With HSE03+SOC, we obtain for tetragonal Sc3HfZn4 [P4/mmm, no. 123] a volume of 18.7 Å³/atom.
With M06-SX, we obtain for orthorhombic Cd2GeSe4 [Fmm2, no. 42] a calculated band gap of 2.48 eV.
Calculations on PuF3 [P63/mmc] (+2.4% uniaxial strain along [11-20]) with HSE06 yield a net moment of 1.25 μB/atom.
Calculations on monoclinic TaTiPtSe6 [Cm, no. 8] (at a pressure of 0.5 GPa) with vdW-DF-C09 yield a density of states within about 0.2 eV of the Fermi level of 0.538 states/eV per atom.
With mBEEF, we obtain for Ag7Cu [P4/mmm] (+2% biaxial strain in the (110) plane, other dimensions held) a density of states within about 0.2 eV of the Fermi level of 0.276 states/eV per atom.
Calculations on monoclinic GeF4 [C2/c, no. 15] with vdW-DF-cx yield a mean electron mass of 0.91 m_e.
Calculations on SrPdH6 [R-3m] with rMS-RPBEl yield an onset of strong absorption (10 per μm) of 3.238 eV, a reflectance at 589 nm of 16.74 %, a refractive index at 589 nm of 2.385, an extinction coefficient at 589 nm of 0.000, a refractive index at 193 nm of 1.555 and an extinction coefficient at 193 nm of 0.881.
Calculations on Nb2C [P-3m1] (+1.5% biaxial strain in the (10-10) plane) with HSE06 yield a density of states within about 0.2 eV of the Fermi level of 0.213 states/eV per atom, a mean Fermi velocity of 3.804 10⁵ m/s, an energy relative to the unstrained cell of 7.334 meV/atom and a mean in-plane stress, positive in tension of 6.290 GPa.
With r²SCAN+SOC, we obtain for tetragonal Fe7InN2 [P4/mmm, no. 123] a net moment of 1.69 μB/atom.
Calculations on triclinic C5H10N2O7P2 [P-1, no. 2] (at a pressure of 4 GPa) with HSE06+D3 yield a lattice constant a of 7.912 Å, a lattice constant b of 7.958 Å, a lattice constant c of 8.212 Å, a density of 2.180 g/cm³, a mean distance to the nearest neighbour of 1.152 Å and a shortest distance from C to its first shell of neighbours of 1.073 Å. In experiments on C5H10N2O7P2 (P-1), a = 8.422, b = 8.604, c = 8.182 Å (298 K, powder X-ray diffraction, on the paper's own axes).
With r²SCAN+D3(BJ), we obtain for monoclinic Se [C2/c, no. 15] ((001) biaxial strain, ε = +1%) a mean electron mass of 0.78 m_e.
Calculations on hexagonal VGe2 [P6_222, no. 180] ((0001) biaxial strain, ε = -2%) with LDA (remark: doubtful: the average over energy may be far from the value at the Fermi level itself, and can even change the other way) yield a density of states within about 0.2 eV of the Fermi level of 0.646 states/eV per atom.
With PBEsol, we obtain for monoclinic Ca3Al2P4 [C2/c, no. 15] a shear modulus (Hill average) of 37.24 GPa, a Young's modulus (Hill average) of 92.84 GPa, a Poisson's ratio (Hill average) of 0.246, a longitudinal speed of sound in a polycrystal of 6.615 km/s and a transverse speed of sound in a polycrystal of 3.837 km/s.
With PBEsol, we obtain for Cs2Rb2Au2PAs [Pm] a calculated band gap of 0.75 eV.
With PET-MAD-S 1.6 (machine-learned potential), we obtain for cubic Sc2Ru6B [Fm-3m, no. 225] a volume of 14.2 Å³/atom.
With r2SCAN, we obtain for orthorhombic Cu3Co4Ni5 [Pmm2, no. 25] (at a pressure of 10 GPa) a longest distance from Co to its first shell of neighbours of 2.507 Å and a change in volume of -4.629 %.